| Compound | Space group | Case | Theory | Remark | Result | measured |
|---|---|---|---|---|---|---|
| Pb₂SbTaO₆ | Pmm2 | at 1.5 GPa | DFT-PBE | - | lattice constant a 3.965 Å; lattice constant b 8.052 Å; lattice constant c 5.169 Å; density 8.182 g/cm³; mean distance to the nearest neighbour 2.066 Å; mean distance from the Sb site to its 5 nearest neighbours 2.218 Å | - |
| BaSrNiWO₆ | F4̄3m | +1.6% uniaxial strain along [001] | DFT-r2SCAN | - | volume 12.8 Å³/atom | - |
| CdSe | Fm3̄m | - | r2SCAN+rVV10 | - | shear modulus (Hill average) 34.16 GPa; Young's modulus (Hill average) 88.86 GPa; elastic constant C11 129.4 GPa; elastic constant C12 46.75 GPa; elastic constant C44 30.06 GPa; Poisson's ratio (Hill average) 0.301 | CdSe (P63mc): shear modulus = 15.29 GPa (polycrystal, 295 K, from pulse-echo speeds of sound), Young's modulus = 50 GPa, Poisson's ratio = 0.37 |
| BaAg₂ZrTe₄ | Cmm2 | at 4 GPa | DFT-PBEsol | - | electron effective mass 0.32 m_e | - |
| TaSbO₅ | Cmcm | at 1.5 GPa | DFT-PBE | - | longest distance from Sb to its first shell of neighbours 1.932 Å; change in volume -1.998 % | - |
| AlN | - | 2D slab, +0.8% biaxial strain in its plane | PET-OMat-S (machine-learned potential) | - | energy relative to the unstrained cell 3.417 meV/atom; mean in-plane stress, positive in tension 1.585 N/m | - |
| MgZnO2 | P-4m2 | - | DFT-r2SCAN | - | hole mass (harmonic mean over directions) 0.917 m_e | - |
| Sr₂ZrTiO₆ | I4/m | at 3 GPa | DFT-PBEsol | - | calculated band gap 2.73 eV | - |
| Mg₂STe | P3m1 | -1.2% biaxial strain in the (11-20) plane | PET-OMAD-S (machine-learned potential) | - | energy relative to the unstrained cell 1.312 meV/atom; mean in-plane stress, positive in tension -0.629 GPa | - |
| Nb₅P₆ | P6₃/mcm | - | SevenNet-l3i5 (machine-learned potential) | - | shear modulus (Hill average) 50.51 GPa; Young's modulus (Hill average) 130.8 GPa; elastic constant C11 178.9 GPa; elastic constant C12 89.72 GPa; elastic constant C13 80.52 GPa; elastic constant C33 122.3 GPa | - |
| Hf₂RuNi | P4/mmm | +2% biaxial strain in the (001) plane | DFT-PBE | - | density of states within about 0.2 eV of the Fermi level 0.722 states/eV per atom; mean in-plane stress, positive in tension 4.950 GPa | - |
| K2SeBr6 | Fm-3m | - | HSE06@PBE | - | calculated band gap 2.40 eV | - |
| In₃Ga₂P₅ | R3m | -1.5% uniaxial strain along [11-20] | PET-OMat-S (machine-learned potential) | - | volume 24.0 Å³/atom | - |
| InAl₂Sb₃ | Cm | Cm order with 44% unlike pairs | rSCAN | doubtful: it includes the strain energy of another functional's geometry | energy relative to the Cm order with 50% unlike pairs 4.753 meV/atom | - |
| Fe₃PtNi₃ | R3m | +2.4% biaxial strain in the (0001) plane, other dimensions held | DFT (LDA) | - | magnetic moment 1.49 μB/atom | - |
| Cs₃PBr₆ | Fm3̄m | - | vdW-DF-cx | - | volume 38.7 Å³/atom | - |
| Lu₂ZnS₄ | Fd3̄m | - | MACE-MPA-0 (machine-learned potential) | - | shear modulus (Hill average) 29.92 GPa; Young's modulus (Hill average) 78.44 GPa; elastic constant C11 100.2 GPa; elastic constant C12 53.44 GPa; elastic constant C44 35.28 GPa; Poisson's ratio (Hill average) 0.311 | - |
| SiO2 | P6422 | - | DFT-PBEsol | - | lattice constant a 5.080 Å; lattice constant c 5.559 Å; density 2.409 g/cm³; mean distance to the nearest neighbour 1.615 Å; shortest distance from O to its first shell of neighbours 1.615 Å; longest distance from O to its first shell of neighbours 1.615 Å | a = 5, c = 5.5 Å (β-quartz), density = 2.53 g/cm³ (β-quartz, high-temperature phase) |
| cubic perovskite PbMoO3 | Pm-3m | - | DFT-PBE | without LO-TO splitting | highest zone-center phonon 544 cm-1 | - |
| ScTaO₄ | I4̄m2 | +1.5% uniaxial strain along [100] | DFT-r2SCAN | - | lattice constant c 10.19 Å; density 6.024 g/cm³; mean distance to the nearest neighbour 1.994 Å; shortest distance from Ta to its first shell of neighbours 1.962 Å; longest distance from Ta to its first shell of neighbours 2.019 Å; mean transverse strain -0.468 % | - |
| δ-HfN | - | - | rSCAN | - | volume 11.6 Å³/atom | volume = 11.53 Å³/atom (diffraction) |
| Au2ScGaS4 | P-3m1 | - | DFT-PBE | - | lowest optical phonon at the zone centre (negative if imaginary) 24.02 cm⁻¹ | - |
| CdZnTe₂ | P3m1 | -3% uniaxial strain along [11-20] | DFT-r2SCAN | - | electron effective mass 0.10 m_e | - |
| Pb₂Si₄As₃P₃ | - | 2D slab | DFT-PBEsol | doubtful | electron affinity 4.49 eV | - |
| Cs₂PbCdCl₆ | P4/mmm | -0.5% biaxial strain in the (001) plane | HSE06@PBE | - | calculated smallest direct gap 2.989 eV | - |
| Ga₃PAsSb | Imm2 | +2.4% uniaxial strain along [001] | DFT-PBEsol | - | volume 23.8 Å³/atom | - |
| ZrSiP₂I₂ | Pm | at 0.5 GPa | rev-vdW-DF2 | - | density of states within about 0.2 eV of the Fermi level 0.295 states/eV per atom | - |
| SiGe | I-4m2 | +1% uniaxial strain along [110] | Tersoff (force field) | - | volume 21.4 Å³/atom | - |
| In₂GaAlO₆ | R3 | +1% uniaxial strain along [0001] | SevenNet-l3i5 (machine-learned potential) | - | volume 11.1 Å³/atom | - |
| MgSiAs2 | Pna21 | on the lattice of MgSiP2 | HSE03 | - | calculated band gap 1.96 eV | unstrained MgSiAs2 (I-42d): band gap = 1.83 eV |
| Sr2HfTiO6 | I4/m | +2.25% biaxial strain in the (001) plane | DFT-PBE | - | lattice constant a 5.797 Å; lattice constant c 8.017 Å; density 6.135 g/cm³; mean distance to the nearest neighbour 2.138 Å; shortest distance from Ti to its first shell of neighbours 1.948 Å; longest distance from Ti to its first shell of neighbours 2.024 Å | - |
| willemite-II Si₃N₄ | - | at 5 GPa | DFT-PBE | - | static dielectric constant 9.4 | Si3N4 (phase not stated) at ambient pressure: static permittivity = 7.6 |